Simulation summary

CuGa2AsS2 (space group I-4m2) | DFT (PBEsol) (remark: without LO-TO splitting) | maximum zone-center phonon frequency (no LO-TO splitting): 344 cm^-1
ordered GaSe0.25S0.75 (space group Cm) | rVV10 (remark: without LO-TO splitting) | maximum zone-center phonon frequency (no LO-TO splitting): 334 cm^-1
intermetallic Ti2PtCuAl4 (space group Amm2) | DFT (PBEsol) (remark: without LO-TO splitting) | maximum zone-center phonon frequency (no LO-TO splitting): 416 cm^-1
sphalerite zinc monoselenide, P = 2 GPa | DFT-LDA (remark: without LO-TO splitting) | maximum zone-center phonon frequency (no LO-TO splitting): 229 cm^-1; vs lab value: ZnSe (zinc blende, F-43m) at ambient pressure: highest zone-centre phonon 205 cm⁻¹ (powder, 300 K, Raman scattering)
Sr2Au (space group Cmce), on the lattice of Ba2Au | PET-MAD-S 1.6 (machine-learned potential) (remark: without LO-TO splitting) | maximum zone-center phonon frequency (no LO-TO splitting): 104 cm^-1
zirconium tin platinum sulfide (ZrSnPtS6) (space group P3m1) | HSE06+D3(BJ) (remark: without LO-TO splitting) | maximum zone-center phonon frequency (no LO-TO splitting): 384 cm^-1
intermetallic Y2In (space group P6_3/mmc), [1-100] axis strained uniaxially by +1.2% | DFT (PBEsol) (remark: without LO-TO splitting) | maximum zone-center phonon frequency (no LO-TO splitting): 168 cm^-1
strontium scandate (space group Cmcm) | DFT (PBEsol) (remark: without LO-TO splitting) | maximum zone-center phonon frequency (no LO-TO splitting): 656 cm^-1
BaSr3Ni4Si4 (space group I4mm), +2.25% biaxial strain in the (100) plane | DFT (PBEsol) (remark: without LO-TO splitting) | maximum zone-center phonon frequency (no LO-TO splitting): 356 cm^-1
Pb3SSe2 (space group P-3m1) | DFT (PBEsol) (remark: without LO-TO splitting) | maximum zone-center phonon frequency (no LO-TO splitting): 200 cm^-1
monoclinic Ba2BiTaO6 | DFT (r2SCAN) (remark: without LO-TO splitting) | maximum zone-center phonon frequency (no LO-TO splitting): 774 cm^-1
ruthenium nickel rhodium phosphide (Ru4NiRh3P4) (space group P-43m) | DFT (r2SCAN) (remark: without LO-TO splitting) | maximum zone-center phonon frequency (no LO-TO splitting): 391 cm^-1
intermetallic TiZr5 (space group C2/m) | DFT (PBEsol) (remark: without LO-TO splitting) | maximum zone-center phonon frequency (no LO-TO splitting): 179 cm^-1
PdCuAsO (space group P4/nmm) | DFT (r2SCAN) (remark: without LO-TO splitting) | maximum zone-center phonon frequency (no LO-TO splitting): 520 cm^-1
lithium indate (space group I4_1/amd) | DFT (PBEsol) (remark: without LO-TO splitting) | maximum zone-center phonon frequency (no LO-TO splitting): 543 cm^-1
Sc3In2Al2N7 (space group R-3m), -2% biaxial strain in the (0001) plane | PET-OMat-S (machine-learned potential) (remark: without LO-TO splitting) | maximum zone-center phonon frequency (no LO-TO splitting): 681 cm^-1
argyrodite Li6PO5Br, lattice fixed to that of Li6PO5Cl | SOGGA (remark: without LO-TO splitting) | maximum zone-center phonon frequency (no LO-TO splitting): 1016 cm^-1
intermetallic Ti3ReNi2 (space group P4/mmm) | hybrid DFT (HSE06) (remark: without LO-TO splitting) | maximum zone-center phonon frequency (no LO-TO splitting): 335 cm^-1
V2SiMoC4 (space group P3m1), (0001) biaxial strain, ε = -0.5% | DFT (PBEsol) (remark: without LO-TO splitting) | maximum zone-center phonon frequency (no LO-TO splitting): 749 cm^-1
magnesium zinc nitride (Mg6Zn2N) (space group P4/mmm) | DFT (PBEsol) (remark: without LO-TO splitting) | maximum zone-center phonon frequency (no LO-TO splitting): 504 cm^-1
Cu2ZnSnSeTe3 (space group Cm) | DFT (PBEsol) (remark: without LO-TO splitting) | maximum zone-center phonon frequency (no LO-TO splitting): 204 cm^-1
ordered Ba0.25Sr0.75O (space group Pm-3m), (001) biaxial strain, ε = +1% | LDA+SOC (remark: without LO-TO splitting) | maximum zone-center phonon frequency (no LO-TO splitting): 311 cm^-1
Ba4N2HBr (space group R-3m), (0001) biaxial strain, ε = +1.5% | DFT (r2SCAN) (remark: without LO-TO splitting) | maximum zone-center phonon frequency (no LO-TO splitting): 711 cm^-1
Nb3VZn2C2 (space group P3m1) | SevenNet-0 (machine-learned potential) (remark: without LO-TO splitting) | maximum zone-center phonon frequency (no LO-TO splitting): 632 cm^-1